Computed values

According to LDA, a two-dimensional crystal of Sn₄Se₅S₃ [Cm] (1L) (remark: doubtful) has a valence band maximum below the vacuum level of 6.29 eV.
According to LDA, InGaSeTe [R3m] ((0001) biaxial strain ε∥ = +1%, ordered-cell indexing) has a computed electronic gap between occupied and empty levels of 0.194 eV.
At the LDA level, Ga substituting for Si (site 4 of 4) in Ir2PtNiSi4 [Pm] (12.5% Ga) shows a N(E) within ~0.4 eV of EF of 0.267 states/eV per atom.
According to GGA-PBEsol, a neutral vacancy on the tin sublattice (V_Sn) in TiSnS₄ (titanium tin sulfide) [P3̄m1] (supercell size: 24 atoms) has a computed largest eigenvalue gap in the neighborhood of the Fermi level of 0.272 eV and a computed electronic gap between occupied and empty levels of 0.272 eV.
At the GGA-PBEsol level, a Ga₂AlP₂As(010) slab [Cm] (film 3.9 angstroms in thickness) shows an EA of 3.80 eV.
According to GGA-PBE, a LaCeO₂Te(100) slab [I4mm] (film 4.1 angstroms in thickness) has a net magnetic moment μ of 0.20 μB/atom.
At the HSE06@PBE level, a two-dimensional crystal of MoO₃-II (2-layer) shows a computed energy gap of 3.28 eV. As measured, bulk MoO3 (α) has a band gap of 3.0 eV (approximate, reported values vary from 2.7 to 3.2 eV).
According to GGA-PBEsol, an antifluorite Li₂Se(111) slab (film 6.9 angstroms in thickness) has an EA of 1.51 eV.
At the WC level, AlGaO₃ (aluminum gallium oxide) [R3̄] (remark: doubtful: it includes the strain energy of another functional's geometry) shows a ΔHf of -2.50 eV per atom.
At the LDA level, a (001)-cut slab of MoPt intermetallic (thickness ≈ 10 Å, indexed as {10-10} in the underlying hexagonal cell) shows a vacuum work function of 5.38 eV.
According to GGA-PBEsol, a Li₃SbO₄(100) slab [I4/mmm] (film 6.2 angstroms in thickness) has a mean distance to the closest neighbouring atom of 1.983 Å, a film thickness t from the outermost nuclear positions of 4.669 Å and a shortest interatomic distance of 1.879 Å.
At the LDA level, neutral antisite sulfur on the selenium sublattice (S_Se) in SnSSe [P6₃mc] (+1.6% biaxial epitaxial strain on (0001) (ordered-phase indexing), 24-atom simulation cell, elemental phases as reference) (remark: doubtful: it includes the strain energy of another functional's geometry) shows a formation energy of -0.22 eV.
At the PET-OMAD-S (machine-learned potential) level, Sc₂MgS₄ (scandium magnesium sulfide) [Fd3̄m] shows a V/N of 21.1 Å^3/atom. As measured, Sc2MgS4 (Fd-3m) has a volume of 21.43 Å³/atom (diffraction).
At the LAK level, the (100) surface of SnHfO₄ (tin hafnium oxide) [Cmmm] (film 10.2 angstroms in thickness) shows a valence band maximum below the vacuum level of 7.55 eV.
According to r²SCAN, a neutral vacancy on the oxygen sublattice (V_O) (4-fold site) in Zr₃SiO₈ [P4̄3m] (supercell size: 48 atoms) has a mean outward displacement of first-shell atoms from the defect site of -0.170 Å and a max. displacement of host atoms of 0.170 Å.
At the PET-MAD-S 1.6 (machine-learned potential) level, Ta3NbC4 [C2/m] shows a V/N of 11.1 Å^3/atom.
At the r²SCAN level, the (0001) surface of hcp Fe [P63/mmc] (21.1 Å film) (remark: doubtful: it includes the strain energy of another functional's geometry) shows an E_surf of 3.16 J/m^2. Experimentally, Fe (δ, Im-3m) has a mean surface energy of 1.91 J/m² (at melting point, in argon, zero creep).
At the r²SCAN level, N substituting for C (site 1 of 2) in Zr5Al2C3 [R-3m] (1 in 9) shows a N(E) within ~0.4 eV of EF of 0.290 states/eV per atom.
According to LDA, the (0001) surface of RuCo2 [P-3m1] (18.3 Å film) (remark: not the ground state) has a net magnetic moment μ of 0.84 μB/atom.
At the GFN1-xTB (tight binding) level, 2H-WSe2 [P63/mmc] (under +1% of biaxial strain in the (0001) plane) shows a computed largest eigenvalue gap in the neighborhood of the Fermi level of 1.358 eV and a computed electronic gap between occupied and empty levels of 1.358 eV. When unstrained WSe2 (2H, P63/mmc) is measured, the band gap is 1.2 eV (bulk, indirect).
At the GGA-PBEsol level, a (111)-cut slab of Rh (with a thickness of about 11 Å) shows a cell parameter a of 2.675 Å, a mean distance to the closest neighbouring atom of 2.647 Å and a vertical distance between the top and bottom atoms of 8.647 Å.
At the HSE level, alpha-Na₂MgPb shows a computed energy gap of 0.00 eV. Experiment gives it a band gap of 0 eV (metallic, no gap).
At the LDA level, a two-dimensional crystal of NbSSe [P3m1] (3-layer) (remark: doubtful) shows a vacuum work function of 5.20 eV.
At the GGA-PBEsol level, the (112̄0) surface of Cs₂NaBr₃ (cesium sodium bromide) [P3̄m1] (film 9.5 angstroms in thickness) shows a mean distance to the closest neighbouring atom of 3.191 Å, a film thickness t from the outermost nuclear positions of 7.773 Å and a shortest interatomic distance of 2.835 Å.